Calculated properties

Compound  Symmetry  System  Method  Remark  top zone-centre optical mode [cm^-1]  experiment
PbTa2O6 (lead metatantalate)  R3  -  MACE-MPA-0 (machine-learned potential)  without LO-TO splitting  879  -
HfS4Sn  P2/m  +3% biaxial strain in the (100) plane, other dimensions held  SevenNet-l3i5+D3(BJ) (machine-learned potential)  without LO-TO splitting  307  -
As2Ni2Sr  I4/mmm  +1% biaxial strain in the (001) plane  PET-MAD-S 1.6 (machine-learned potential)  without LO-TO splitting  233  -
BN (boron nitride)  P-6m2  +4.5% biaxial strain in the (0001) plane  DFT-LDA  without LO-TO splitting  1155  unstrained BN (hexagonal, AA' stacking, P63/mmc): highest zone-centre phonon = 1366 cm⁻¹ (Raman spectroscopy)
nickeline (nickel arsenide)  P63/mmc  -  PET-OMAD-S (machine-learned potential)  without LO-TO splitting  295  -
Ge5Se6Sn  Pm  -  PET-MAD-S 1.6 (machine-learned potential)  without LO-TO splitting  198  -
Be3Se4Zn  R3m  -  DFT (PBEsol)  without LO-TO splitting  560  -
Sb2Se2Te  R3m  +2% biaxial strain in the (0001) plane, other dimensions held  PET-OMat-S+D3(BJ) (machine-learned potential)  without LO-TO splitting  180  -
Au3Sb  Pmmn  -  PET-OMat-S (machine-learned potential)  doubtful: it relaxed to a cell whose proportions differ from the given one's by over 8%; without LO-TO splitting  127  -
Ge4Ni2PdPt  Pm  -  SevenNet-0 (machine-learned potential)  without LO-TO splitting  242  -
YTaO4  Cmmm  -  SevenNet-l3i5 (machine-learned potential)  without LO-TO splitting  778  YTaO4 (C2/c): highest zone-centre phonon = 825 cm⁻¹ (powder, Raman at room temperature)
Ba2PbTiO6  Fm-3m  -  DFT (PBEsol)  without LO-TO splitting  722  -
N2Nb3O3  Cmc21  -  MACE-MPA-0 (machine-learned potential)  doubtful: it relaxed to a cell whose proportions differ from the given one's by over 8%; without LO-TO splitting  615  -
AsB3NP  Cm  -  MACE-MPA-0 (machine-learned potential)  without LO-TO splitting  814  -
In2PSb  P3m1  -  PET-OMAD-S (machine-learned potential)  without LO-TO splitting  289  -
MnB2  P6/mmm  -  r2SCAN meta-GGA  not the ground state; doubtful; without LO-TO splitting  644  -
CdSe3Te3Zn5  P3m1  -  Stillinger-Weber (force field)  without LO-TO splitting  316  -
Cd2SSe  P3m1  -  DFT (PBE)  without LO-TO splitting  248  -
SbI3  -  sheet, +0.8% biaxial strain in its plane  PET-OMat-S (machine-learned potential)  without LO-TO splitting  166  -
Pb2Si6C7Ge  P3m1  -  MACE-MPA-0 (machine-learned potential)  without LO-TO splitting  836  -
RuNiSi2  P21  +0.8% biaxial strain in the (100) plane  DFT-LDA  without LO-TO splitting  443  -
As2Sn2Sr  R-3m  +1.6% biaxial strain in the (0001) plane, other dimensions held  DFT (PBEsol)  without LO-TO splitting  180  -
CHfN6Zr6  Cm  -  PET-MAD-S 1.6 (machine-learned potential)  without LO-TO splitting  570  -
Mn4O5  Cmcm  -  MACE-MPA-0 (machine-learned potential)  not the ground state; without LO-TO splitting  449  -
Ge3N8Sn3  P-6  -  PET-OMAD-S+D3(BJ) (machine-learned potential)  without LO-TO splitting  839  -
Ge3Sn  P3m1  -  PET-OMAD-S (machine-learned potential)  without LO-TO splitting  262  -
cubic tantalum nitride  -  -  DFT-LDA  without LO-TO splitting  415  -
BaO3Ta  Pm-3m  -  MACE-MPA-0 (machine-learned potential)  without LO-TO splitting  472  -
Cl5Li2Na3  C2/m  -  DFT (PBE)  without LO-TO splitting  268  -
TiAs (titanium arsenide)  Fm-3m  -  DFT (PBE)  without LO-TO splitting  260  -
W3Ag  P2/m  -  EAM (force field)  without LO-TO splitting  220  -
CsCl-type LiAg  Pm-3m  -  PW91  without LO-TO splitting  328  -